r2SCAN run on La4CSeS2 in P2/m, on the lattice of Y4CSeS2 finished: resistivity at 300 K = 33.0 μΩ cm
LDA run on cubic TaMn in Pm-3m finished: volume = 13.5 Å³ per atom
EV93 run on phenacite-type germanium nitride, +2.4% shear strain between [1-100] and [11-20] finished: calculated band gap = 2.55 eV
PBEsol run on columbite titanium dioxide, -1.5% biaxial strain in the (001) plane finished: volume = 10.0 Å³ per atom [experiment: unstrained TiO2 (P42/mnm): volume 10.41 Å³/atom (diffraction)]